GFN1-xTB (tight binding) predicts that wurtzite InAs (space group P63mc) has a cell volume per atom of 28.1 Å^3/atom. As measured, InAs (F-43m) has a volume of 27.79 Å³/atom (diffraction). r2SCAN+D3(BJ) gives aluminum oxide chloride (space group No. 59) a cell volume per atom of 14.6 Å^3/atom. Experimentally, AlOCl (Pmmn) has a volume of 16.71 Å³/atom (diffraction). PBEsol gives Sn2Pb2Si4C5Ge3 (space group Pm) a cell volume per atom of 17.5 Å^3/atom. GFN1-xTB (tight binding) predicts that GeSi2Sn (space group No. 115) has a cell volume per atom of 24.9 Å^3/atom. MACE-MPA-0 (machine-learned potential) predicts that MoWPt3Au3 (space group I4mm) has a cell volume per atom of 16.7 Å^3/atom. r2SCAN gives MoO10Pb4W (space group No. 8) a cell volume per atom of 17.3 Å^3/atom. PBEsol predicts that MgO6Si2Zn (space group No. 146) has a cell volume per atom of 8.9 Å^3/atom. r2SCAN predicts that rock-salt muriate of potash has a cell volume per atom of 30.7 Å^3/atom. Experimentally, KCl (Fm-3m) has a volume of 31.15 Å³/atom (diffraction).